Compound, Space group, Case, Method, Result, measured
ordered Sr0.5Ca0.5N2, C2, -, HSE06 hybrid DFT, mean atomic volume 14.2 Å³/atom, -
Ba3Mg2CdO6, C2, -, CAM-B3LYP, G_VRH 37.11 GPa; VRH Young's modulus 96.91 GPa; highest phonon frequency at q = 0 for the cell used in the calculation 629.6 cm^-1; BaMgO2–BaCdO2 mixing energy (P3121 endmembers as reference) 2.298 meV atom⁻¹; Voigt-Reuss-Hill Poisson ratio ν_VRH 0.306; longitudinal sound velocity v_l (polycrystalline) 5.053 km/s, -
orthorhombic RuTe2, -, -, PET-MAD-S 1.6 (machine-learned potential), mean atomic volume 23.1 Å³/atom, volume 22.66 Å³/atom (diffraction)
WVS3Se, P3m1, "biaxial ε_∥ = +0.5%, (0001) plane", rVV10, density of states N(E) averaged over approximately E_F ± 0.2 eV 0.335 states/eV per atom; spin polarization near E_F -64.42 %; largest local spin magnetic moment μ_spin 0.777 μ_B; ΔE vs. the undeformed cell 0.691 meV atom⁻¹; direction-averaged in-plane stress σ_ip (positive for tension) 1.126 GPa, -